formula & symmetry & functional & remark & result & measured \\
\hline
MgHf$_{2}$Zr & P4mm, #99 & r2SCAN meta-GGA & - & states at the Fermi level per eV per atom of its element (Hf 5d) 0.81; states at the Fermi level per eV per atom of its element (Zr 4d) 1.31 & - \\
BaRhAl & Pnma, #62 & r2SCAN meta-GGA & - & plasma frequency 3.37 eV; rms Fermi velocity 4.14 ×10⁵ m/s; resistivity times mean free path 20.2 ×10⁻¹⁶ Ω m²; lowest plasma frequency 3.19 eV; highest plasma frequency 3.65 eV; resistivity times mean free path along best axis 16.9 ×10⁻¹⁶ Ω m² & - \\
YZr$_{2}$Cu$_{6}$ & P6/mmm, #191 & r2SCAN meta-GGA & - & volume 16.0 Å³ per atom & - \\
YZn$_{2}$ & Imma, #74 & r2SCAN meta-GGA & - & formation energy -0.45 eV per atom & formation enthalpy = -143.8 kJ/mol (powder, 298 K, zinc vapour pressure by dew point) \\
Cs$_{3}$CeSc$_{2}$S$_{6}$ & C2/m, #12 & r2SCAN+rVV10 & - & electrons per atom (filled shells, Cs 5p) 5.9; band centre from the valence band top (filled shells, Cs 5p) -10.08 eV; electrons per atom (filled shells, Ce 5d) 1.8; electrons per atom (filled shells, Ce 4f) 1.2; band centre from the valence band top (filled shells, Ce 4f) -0.32 eV; electrons per atom (filled shells, Sc 3d) 1.5 & - \\
CuMg$_{14}$NiO$_{16}$ & P4/mmm, #123 & r2SCAN+U & - & distance to the next valence band of its spin 0.61 eV & - \\
La9Co2In3 & P-3m1 & r2SCAN meta-GGA & - & electrons per atom (filled shells, La 5d) 2.2; band centre from the Fermi level (filled shells, La 5d) -1.51 eV; electrons per atom (filled shells, La 4f) 0.2; band centre from the Fermi level (filled shells, La 4f) -1.32 eV; electrons per atom (filled shells, Co 3d) 7.9; band centre from the Fermi level (filled shells, Co 3d) -2.41 eV & - \\
CsDyS$_{2}$ & R-3m, #166 & r2SCAN+rVV10 & 4f levels left out & gap slope with pressure -42.5 meV/GPa; calculated gap slope with log volume 2.05 eV; calculated least direct gap slope with log volume 1.62 eV; hydrostatic bulk modulus 48.3 GPa & - \\